{"formula": "As2Cl2Na3V", "sg": "Fmm2", "case": "P = 2 GPa", "xc": "DFT (PBE)", "remark": "doubtful", "electron effective mass [mₑ]": 2.78}
{"formula": "α-PbO2-type tin dioxide", "xc": "DFT (PBE)", "volumetric mass density [g/cm3]": 6.811, "average nearest-neighbor distance [Å]": 2.059, "length of lattice vector a [Å]": 4.778, "cell length b [Å]": 5.810, "c lattice constant [Å]": 5.293, "⟨d⟩ from the Sn site to its 7 NNs [Å]": 2.259, "measured": "a = 4.714, b = 5.727, c = 5.214 Å (powder, X-ray diffraction, on the paper's own axes); SnO2 (cassiterite, P42/mnm): density 6.99 g/cm³ (gem-quality mineral)"}